When Pb2HgTe3 (space group Immm) is calculated with DFT (PBEsol) (remark: doubtful: it includes the strain energy of another functional's geometry), the E_f is -0.2 eV atom⁻¹.
When In4PAs2Sb (space group Pmm2) is calculated with DFT (PBEsol) (remark: doubtful), the elastic Debye temperature θD is 215.1 K.
Measurements on Ga0.5In0.5As (alloy, F-43m) find a band gap of 0.75 eV. When InGaAs2 (space group P3m1) is calculated with HSE06 hybrid DFT, the computed minimum direct energy gap is 0.434 eV.
We ran DFT (PBEsol) on NaYIr5Ag5 (space group Cmm2) and found that its atomic volume is 18 Å³/atom.
We ran PBE+D3 on Cu2In2S3Se (space group C2) (-1% biaxial strain in the (001) plane) and found that its atomic volume is 22 Å³/atom.
We ran DFT (PBEsol) on GaB3P4 (space group P-43m) and found that its crystal density is 3.476 g/cm^3, its average nearest-neighbour interatomic distance is 2.042 Å, its cell parameter a is 4.762 Å and its average distance from the B site to its 4 nearest neighbors is 2.017 Å.
We ran DFT-LDA on gamma-titanium aluminide (space group P4/mmm) (-2.4% equibiaxial strain in (100)) and found that its frequency of the lowest Γ-point optical mode (negative values denote imaginary frequencies) is 287.5 cm⁻¹.
We ran RPBE on YAl2GaN4 (space group Cmmm) (+4.5% biaxial strain in the (010) plane) and found that its computed minimum direct energy gap is 1.518 eV.
Experiment gives Sb2S3 (Pnma) a volume of 24.25 Å³/atom (diffraction). When antimony trisulfide (space group R-3m) is calculated with SevenNet-0+D3(BJ) (machine-learned potential), the atomic volume is 24 Å³/atom.
When FeSb2 (space group Pa-3) is calculated with DFT-LDA, the DOS near EF (about ±0.4 eV) is 1.255 states/eV per atom, the spin polarization near the Fermi level is -54.71 % and the maximum atom-resolved spin moment is 1.483 μB.
When SnSi4C5 (space group Imm2) is calculated with GFN1-xTB (tight binding), the computed minimum direct energy gap is 1.868 eV.
We ran DFT (PBEsol) on InGa2Al3N6 (space group P3m1) and found that its cell parameter a is 3.198 Å, its unit-cell parameter c is 15.65 Å, its crystal density is 5.022 g/cm^3 and its average nearest-neighbour interatomic distance is 1.925 Å.
When Cu2FeSiTe4 (space group Fmm2) (+0.8% equibiaxial strain in (001)) is calculated with PBE+U, the maximum atom-resolved spin moment is 3.538 μB.
We ran DFT (PBEsol) on magnesium orthosilicate (space group P-3m1) and found that its frequency of the lowest Γ-point optical mode (negative values denote imaginary frequencies) is 145.3 cm⁻¹.
We ran DFT (PBE) on NiZnSe2 (space group R-3m) (-0.8% equibiaxial strain in (0001)) and found that its cell parameter a is 3.602 Å, its unit-cell parameter c is 18.43 Å, its crystal density is 6.785 g/cm^3, its average nearest-neighbour interatomic distance is 2.536 Å, its shortest Zn–X distance (X in the first shell) is 2.696 Å and its longest Zn–neighbour distance in the first coordination sphere is 2.696 Å.
In experiments on As2Te3 (C2/m), the volume is 28.47 Å³/atom (diffraction). When As2Te3 (space group C2/m) is calculated with r2SCAN+rVV10, the atomic volume is 29 Å³/atom.
We ran DFT (PBEsol) on HNiO2 (space group C2/m) and found that its average distance from the Ni site to its 6 nearest neighbors is 1.934 Å.
When a 2D slab of Sn3Se5S is calculated with DFT (PBE), the electron effective mass m* is 0.34 m₀.
When tetragonal tungsten trioxide (space group P4/ncc) (+1.2% equibiaxial strain in (001)) is calculated with WC, the reciprocal of the direction-averaged inverse hole effective mass is 2.518 m₀.
We ran RPBE on FeNiO2 (space group C2/m) (uniaxial [010] strain of -0.5%) and found that its maximum atom-resolved spin moment is 3.448 μB, its strain energy per atom is -0.019 meV per atom and its longitudinal stress in uniaxial tension (+) or compression (−) is -0.520 GPa.
When potarite (PdHg) (space group P4/mmm) ((001) in-plane biaxial strain of +4.5%, no out-of-plane cell relaxation) is calculated with PET-OMat-S (machine-learned potential), the frequency of the lowest Γ-point optical mode (negative values denote imaginary frequencies) is 87.33 cm⁻¹.
We ran GLLB-SC on Ba2HfZrO6 (space group P4/mmm) (at 1.5 GPa) (remark: doubtful: the result may have an error that comes from the set-up or the analysis) and found that its electron effective mass m* is 0.58 m₀.
When MoSn2S6 (space group C2/m) is calculated with DFT-LDA (remark: doubtful: it includes the strain energy of another functional's geometry), the E_f is -0.5 eV atom⁻¹.
We ran DFT (PBEsol) on HfV2O6 (space group P-3m1) and found that its net magnetic moment μ is 0.2 Bohr magnetons per atom.